Compound	Symmetry	System	Method	Result	experiment
Mo4SSe7	P3m1	W substituting for Mo (site 2 of 4), 1 in 12	r2SCAN+D3(BJ)	lattice constant a 3.285 Å; c 25.84 Å; mean dopant-site bond length (CN = 6) 2.523 Å; change in cell volume per atom 0.026 %	-
CdSnSb2	I-42d	Au substituting for Cd, under +0.75% of biaxial strain in the (001) plane, 1 in 8	PBEsol	lattice constant a 6.545 Å; c 12.74 Å; mean dopant-site bond length (CN = 4) 2.670 Å; change in cell volume per atom -0.213 %	-
SnPb₂SeTe₂	P-3m1, trigonal	-	PBE	lattice constant a 4.524 Å; c 11.10 Å; crystallographic density D_x 7.322 g/cm^3; average nearest-neighbor distance 3.165 Å; smallest interatomic separation 3.131 Å	-
Heusler MnCo₂Si	-	-	PBEsol	lattice constant a 5.560 Å; crystallographic density D_x 7.764 g/cm^3; average nearest-neighbor distance 2.407 Å; smallest interatomic separation 2.407 Å	a = 5.654 Å (bulk)
PtZrS₄	P3m1, trigonal	-	PBE+D3(BJ)	lattice constant a 3.590 Å; c 10.95 Å	-
Be2Ta	Fd-3m	Mo substituting for Ta, 1 in 8	r²SCAN	lattice constant a 6.484 Å; mean dopant-site bond length (CN = 16) 2.697 Å; change in cell volume per atom -1.202 %	-
MoTaS₄	P-6m2, hexagonal	-	PBE+D3(BJ)	lattice constant a 3.227 Å; c 12.00 Å	-
ordered TiSi₀.₇₅Ge₀.₂₅	Fmmm, orthorhombic	tantalum substitutional on titanium (site 2 of 2), substituted fraction x = 1/16	r²SCAN	lattice constant a 7.272 Å; b-axis lattice constant 7.573 Å; c 8.649 Å; mean dopant-site bond length (CN = 12) 2.788 Å; change in cell volume per atom 0.614 %	-
AlTa	P-6m2, hexagonal	-	PBE	lattice constant a 2.937 Å; c 4.630 Å; crystallographic density D_x 9.983 g/cm^3; average nearest-neighbor distance 2.870 Å; smallest interatomic separation 2.870 Å	-
Ga₂In₂AsSb₃	P1, triclinic	cadmium substitutional on gallium (next to 4 Sb), substituted fraction x = 1/8	r²SCAN	lattice constant a 4.403 Å; b-axis lattice constant 7.662 Å; c 7.655 Å; mean dopant-site bond length (CN = 4) 2.762 Å; change in cell volume per atom 0.503 %	-
Nb₃V₂TaN₆	P-62m, hexagonal	-	PBE	lattice constant a 5.018 Å; c 5.626 Å; crystallographic density D_x 8.737 g/cm^3; average nearest-neighbor distance 2.165 Å; smallest interatomic separation 2.144 Å	-
ordered Sc₀.₈In₀.₂N	R-3m, rhombohedral	sulfur substitutional on nitrogen (site 3 of 3), substituted fraction x = 1/15	r²SCAN	lattice constant a 3.252 Å; c 39.71 Å; mean dopant-site bond length (CN = 6) 2.504 Å; change in cell volume per atom 3.503 %	-
HgNa₂O₂	I4/mmm, tetragonal	-	PBE	lattice constant a 3.464 Å; c 13.43 Å; crystallographic density D_x 5.742 g/cm^3; average nearest-neighbor distance 2.138 Å; smallest interatomic separation 1.991 Å	a = 3.413, c = 13.3 Å (diffraction)
ordered Ge₁.₅Si₁.₅N₄	R-3m, rhombohedral	-	r²SCAN	lattice constant a 5.646 Å; c 13.82 Å	-
Ga₂InP₂Sb	P3m1, trigonal	-	PBEsol	lattice constant a 4.062 Å; c 10.28 Å; crystallographic density D_x 4.952 g/cm^3; average nearest-neighbor distance 2.467 Å; smallest interatomic separation 2.369 Å	-
ordered Ge₀.₇₅Si₀.₂₅	Cm, monoclinic	-	PBE	lattice constant a 14.91 Å; b-axis lattice constant 4.007 Å; c 6.946 Å	-
NiZr₆Te₂	P-62m, hexagonal	hafnium substitutional on zirconium (14-fold site), with 8.33% hafnium	LDA	lattice constant a 7.583 Å; c 3.636 Å; mean dopant-site bond length (CN = 2) 2.539 Å; change in cell volume per atom -0.319 %	-
HfTi5N6	P-1	C substituting for N (next to 2 Hf and 4 Ti), 1 in 12	PBEsol	lattice constant a 3.023 Å; b-axis lattice constant 5.229 Å; c 7.984 Å; mean dopant-site bond length (CN = 6) 2.137 Å; change in cell volume per atom 0.558 %	-
L12-ordered AgAu₃	-	lead substitutional on silver, substituted fraction x = 1/8	r²SCAN	lattice constant a 4.145 Å; mean dopant-site bond length (CN = 12) 3.002 Å; change in cell volume per atom 1.841 %	-
CdNaO₂	R-3m, rhombohedral	manganese substitutional on cadmium, with 25% manganese	PBEsol	lattice constant a 3.243 Å; c 15.96 Å; mean dopant-site bond length (CN = 6) 1.916 Å	-
NiRu₃	P-6m2, hexagonal	manganese substitutional on nickel, +1% biaxial strain in the (0001) plane, 1/9 doping	PBE	lattice constant a 2.724 Å; c 8.356 Å; mean dopant-site bond length (CN = 12) 2.667 Å; change in cell volume per atom 0.264 %	-
Sn₂PbBaO₆	Amm2, orthorhombic	-	PBE	lattice constant a 8.322 Å; b-axis lattice constant 5.885 Å; c 5.926 Å	-
BiSb₃O₄Br₄	-	lead substitutional on antimony (site 2 of 2) in a sheet, substituted fraction x = 1/6	r²SCAN	lattice constant a 5.418 Å; thickness between the outermost atoms 5.748 Å; mean dopant-site bond length (CN = 4) 2.607 Å; relative variation of the area per atom 0.112 %	-
ordered Si₀.₅Ge₀.₅	P-6m2, hexagonal	antimony substitutional on silicon (next to 4 Si), substituted fraction x = 1/16	PBE	lattice constant a 3.993 Å; c 13.06 Å; mean dopant-site bond length (CN = 4) 2.613 Å; change in cell volume per atom 2.085 %	-
TaTiCN	R3m, rhombohedral	selenium substitutional on carbon, substituted fraction x = 1/7	r²SCAN	lattice constant a 3.147 Å; c 15.37 Å; mean dopant-site bond length (CN = 6) 2.496 Å; change in cell volume per atom 5.254 %	-
InGa₂N₃	P-3m1, trigonal	cadmium substitutional on indium, substituted fraction x = 1/4	PBE	lattice constant a 3.121 Å; c 7.742 Å; mean dopant-site bond length (CN = 6) 2.370 Å; change in cell volume per atom 0.396 %	-
SiC	Imm2, orthorhombic	nitrogen substitutional on carbon, doped with 12.5% nitrogen and biaxially strained by +2.25% in the (110) plane	PBE	lattice constant a 3.053 Å; b-axis lattice constant 3.166 Å; c 4.478 Å; mean dopant-site bond length (CN = 4) 1.961 Å; change in cell volume per atom -0.822 %	-
chalcopyrite CuInS2	I-42d	-	PBE	lattice constant a 5.580 Å; c 11.24 Å; crystallographic density D_x 4.603 g/cm^3; average nearest-neighbor distance 2.380 Å; smallest interatomic separation 2.335 Å	a = 5.52 Å (298 K), density 4.75 g/cm³ (chalcopyrite)
orthorhombic PbCl₂	-	-	r²SCAN	lattice constant a 7.658 Å; b-axis lattice constant 4.550 Å; c 9.159 Å; crystallographic density D_x 5.788 g/cm^3; average nearest-neighbor distance 2.857 Å; smallest interatomic separation 2.835 Å	a = 7.608, b = 4.525, c = 9.03 Å (on the paper's own axes), density 5.8 g/cm³ (cotunnite, 298 K)
Hf5TiN6	P-3m1	-	PBE	lattice constant a 3.183 Å; c 15.52 Å	-
GaInSeTe	P3m1, trigonal	-	PBE+D3(BJ)	lattice constant a 4.056 Å; c 16.57 Å; crystallographic density D_x 5.501 g/cm^3; average nearest-neighbor distance 2.643 Å; mean spacing of neighbouring layers 8.286 Å	-
layered CoLiO₂	R-3m, rhombohedral	-	PBEsol	lattice constant a 2.815 Å; c 13.82 Å; crystallographic density D_x 5.143 g/cm^3; average nearest-neighbor distance 1.952 Å; smallest interatomic separation 1.908 Å	a = 2.82, c = 14.06 Å (layered), density 5.05 g/cm³ (layered rhombohedral)